First-principles data

Crystal, Symmetry, Method, Remark, Compression modulus [GPa], measured
tetragonal YMnNiGe2, "I-4m2, no. 119", PBEsol, -, 108, -
orthorhombic Lu2HfIn5, "Cmmm, no. 65", PET-OMAD-S (machine-learned potential), -, 71, -
rhombohedral CdHgZn3Te5, "R3m, no. 160", PET-OMat-S (machine-learned potential), -, 38, -
Ba4Mg3Ag, P4/mmm, PBEsol, -, 20, -
tetragonal TiPtAuCu, "I-4m2, no. 119", EAM (force field), -, 170, -
trigonal In2Ga2PSb3, "P3m1, no. 156", PET-OMat-S (machine-learned potential), -, 43, -
CaCu4Zn2, I4/mmm, PET-OMAD-S (machine-learned potential), -, 93, -
tetragonal CuAgB2Se4, "I-4, no. 82", PBEsol, -, 92, -
cubic Cu3IrIn8, "Pm-3m, no. 221", PBEsol, -, 80, -
tetragonal La2Ni2Ag, "P4/mbm, no. 127", SevenNet-0 (machine-learned potential), -, 75, -
Ca4H2F2BrCl3, Fmm2, r2SCAN+D3(BJ), -, 45, -
Sc4InSnC2, P-6m2, PBEsol, -, 95, -
tetragonal Ca4PbTe5, "I4/mmm, no. 139", PBEsol, -, 42, -
YPt2Ni3, P6/mmm, PBEsol, -, 185, -
rhombohedral VW8Mo4, "R-3m, no. 166", PET-OMat-S (machine-learned potential), -, 274, -
Cs3HSe2O8 phase III, -, PBEsol, -, 18, -
cubic CrMnIrSi, "F-43m, no. 216", PBEsol, doubtful, 241, -
monoclinic Mn2Zn5, "C2/c, no. 15", PBEsol, not the ground state, 102, -
orthorhombic Fe3Al (triiron aluminide), "Immm, no. 71", r2SCAN, doubtful: it relaxed to a cell whose proportions differ from the given one's by over 8%, 161, Fe3Al (Fm-3m): bulk modulus 147 GPa (sound velocities)
triclinic Ta9V3Nb2, "P1, no. 1", PET-OMat-S (machine-learned potential), -, 180, -
Sc6Se2S3, C2/m, PBEsol, -, 88, -
Sr2AuN, P21/m, PBEsol, -, 53, -
monoclinic Ti3Fe5RuSiGe2, "Cm, no. 8", PBEsol, -, 241, -
orthorhombic Ca2Ni, "Pnma, no. 62", PBEsol, -, 26, -
Mg2Ir2Al, Immm, PET-MAD-S 1.6 (machine-learned potential), -, 112, -
Y3Te2S2, C2/m, PET-OMat-S (machine-learned potential), -, 50, -
monoclinic MgIn2, "C2/c, no. 15", SevenNet-l3i5 (machine-learned potential), doubtful, 35, -
trigonal CoAuIn3, "P3m1, no. 156", PBEsol, -, 105, -
trigonal TaW4Mo, "P-3m1, no. 164", PBEsol, -, 299, -
tetragonal NaAgIn2Te4, "I-42m, no. 121", PET-OMat-S+D3(BJ) (machine-learned potential), -, 32, -
hexagonal Pd3Cd, "P6_3/mmc, no. 194", HSE06, -, 139, -
Cu2SnP2, P-3m1, SevenNet-0 (machine-learned potential), -, 109, -